According to r²SCAN+rVV10, tetragonal In4SiS4 (I-4, #82) has a volume of 26.8 Å³ per atom.

Measurements on Hg2Mg (I4/mmm) find a volume of 21.60 Å³/atom (diffraction). According to DFT (r2SCAN), hexagonal Hg2Mg (P6_222, #180) has a volume of 21.9 Å³ per atom.

At the DFT (r2SCAN) level, Mo3Ru (Pm-3n) shows a volume of 15.2 Å³ per atom.

According to optB86b-vdW, InC2N3 (Ama2) has a volume of 16.6 Å³ per atom.

According to DFT (r2SCAN), orthorhombic LiGeBr3 (Pna2_1, #33) has a volume of 32.2 Å³ per atom.

At the rev-vdW-DF2 level, Y2Se3Br (Cmcm) shows a volume of 27.6 Å³ per atom.

According to r²SCAN+rVV10, Li4Br3Cl (R-3m) has a volume of 19.2 Å³ per atom.

At the r²SCAN+rVV10 level, monoclinic Al2In3CsTe8 (C2/m, #12) shows a volume of 34.0 Å³ per atom.

According to DFT (r2SCAN), trigonal In2TeSe2 (P3m1, #156) has a volume of 30.8 Å³ per atom.

At the r²SCAN+rVV10 level, Sc3Be3SiAs (R3m) shows a volume of 15.6 Å³ per atom.

In experiments on KSCN (Pbcm), the volume is 20.93 Å³/atom (diffraction). At the DFT (r2SCAN) level, orthorhombic potassium rhodanide (Ima2, #46) shows a volume of 22.0 Å³ per atom.

According to DFT-PBE, tetragonal Nd3CaON3 (P4/mmm, #123) has a volume of 16.7 Å³ per atom.

At the r²SCAN+rVV10 level, orthorhombic MgBaHF3 (Cmc2_1, #36) shows a volume of 13.9 Å³ per atom.

According to r²SCAN+rVV10, tetragonal SrCs2Cl4 (I4/mmm, #139) has a volume of 31.4 Å³ per atom.

At the r²SCAN+rVV10 level, tetragonal ZnNaPS4 (I-4, #82) shows a volume of 21.2 Å³ per atom.

At the r²SCAN+rVV10 level, rhombohedral TaTlCl6 (R-3, #148) shows a volume of 26.1 Å³ per atom.

According to rev-vdW-DF2, trigonal HgCs4TeF4 (P3m1, #156) has a volume of 29.2 Å³ per atom.

According to DFT-PBEsol, hexagonal Mg3CaB4 (P-6m2, #187) has a volume of 13.5 Å³ per atom.

Experimentally, Ni2La (Fd-3m) has a volume of 15.86 Å³/atom (diffraction). According to DFT (r2SCAN), orthorhombic Ni2La (Cmmm, #65) has a volume of 19.1 Å³ per atom.

As measured, ZnAg2SiO4 (Pc) has a volume of 12.98 Å³/atom (diffraction). According to DFT (r2SCAN), monoclinic ZnAg2SiO4 (Pc, #7) has a volume of 13.0 Å³ per atom.

At the vdW-DF-cx level, Bi2SnTe4 (R-3m) shows a volume of 33.0 Å³ per atom.

According to DFT-PBEsol, AgAlGe (Ama2) has a volume of 17.3 Å³ per atom.

At the DFT (r2SCAN) level, SrNd3ON3 (P4/mmm) shows a volume of 17.2 Å³ per atom.

According to r²SCAN+U+rVV10, hexagonal CrAuO2 (P6_3/mmc, #194) has a volume of 11.9 Å³ per atom.